First-principles data

SevenNet-0+D3(BJ) (machine-learned potential) predicts that GaAlIn₂PAs₃ (space group Cm) has a volume of 24.7 Å³ per atom.

GAM predicts that Ga₂Ag₂S₃Se (space group C2) has a volume of 24.2 Å³ per atom.

Hartree-Fock+SOC predicts that InCa₂SbO₆ (space group C2/m) has a volume of 12.6 Å³ per atom.

r2SCAN gives InLuOSe₂ (space group P4/nmm) a volume of 20.6 Å³ per atom.

optB86b-vdW predicts that GaSrSb (space group P3m1) has a volume of 29.2 Å³ per atom.

PBEsol gives lanthanum lutetium oxide (space group R-3) a volume of 15.2 Å³ per atom.

PET-MAD-S 1.6+D3(BJ) (machine-learned potential) predicts that Zn₂AcPN₄ (space group I-42m) (+1.5% biaxial strain in the (100) plane) has a volume of 12.4 Å³ per atom.

BLYP+D3(BJ) predicts that NaCl-type magnesium telluride has a volume of 25.3 Å³ per atom. Experimentally, MgTe (P63mc) has a volume of 32.42 Å³/atom (diffraction).

HSE06 gives Ca2HfZrP4 (space group P2/m) a volume of 21.0 Å³ per atom.

r2SCAN predicts that ZnCuLaMg (space group Imm2) has a volume of 21.1 Å³ per atom.

HSE12s+SOC predicts that Al5Bi3Se3 (space group Pmm2) has a volume of 30.0 Å³ per atom.

WC gives YHOSe (space group P21/m) (-1.5% biaxial strain in the (001) plane) a volume of 16.0 Å³ per atom.

r2SCAN gives K₃CsSSe (space group R3m) a volume of 39.0 Å³ per atom.

vdW-DF3-opt1 predicts that TaPt5 (space group C2/m) has a volume of 15.5 Å³ per atom.

PET-MAD-S 1.6 (machine-learned potential) predicts that Lu₂Ba₃O₇ (space group I4/mmm) (at 6 GPa) has a volume of 15.8 Å³ per atom.

PET-OMat-S (machine-learned potential) gives V₂Ta₃ (space group I4/mmm) a volume of 16.4 Å³ per atom.

WC predicts that B3 aluminium phosphide (+0.5% biaxial strain in the (110) plane) has a volume of 20.6 Å³ per atom.

mBEEF predicts that TiZrSi (space group I4/mmm) has a volume of 17.4 Å³ per atom.

MACE-MPA-0 (machine-learned potential) predicts that CdLiRbO₂ (space group P3m1) has a volume of 16.3 Å³ per atom.

r2SCAN predicts that NiFe₂Re (space group P4/mmm) (at 2.5 GPa) has a volume of 11.8 Å³ per atom.

OFR2 predicts that ordered In₀.₅Ga₀.₅P (space group P3m1) has a volume of 22.7 Å³ per atom.

PET-OMAD-S+D3(BJ) (machine-learned potential) gives GaAl3N4 (space group P-4m2) (-2.4% biaxial strain in the (001) plane) a volume of 10.3 Å³ per atom.

HSEsol predicts that ZnAgAu₂Y₂Mg₂ (space group P-4m2) has a volume of 20.0 Å³ per atom.

r2SCAN predicts that ordered In₀.₂₅Ga₀.₇₅N (space group P-43m) (-1% uniaxial strain along [110]) has a volume of 12.4 Å³ per atom.